Simulation summary

brownmillerite Ba<sub>2</sub>In<sub>2</sub>O<sub>5</sub>, Cd<sub>In</sub> defect (6-fold site), 1/8 substitution by optPBE-vdW → calculated largest E<sub>g</sub> near the Fermi energy 1.054 eV, calculated electronic gap between occupied and empty levels 0.000 eV; vs experiment: Ba2In2O5 (Ima2): optical gap = 2.94 eV (at an unstated temperature, by diffuse reflectance spectroscopy, on a polycrystal)
PuMn<sub>2</sub>Si<sub>2</sub> (I4/mmm, no. 139), (100) face, 3.8 Å thick film by DFT (r2SCAN) (remark: doubtful) → work function Φ 3.53 eV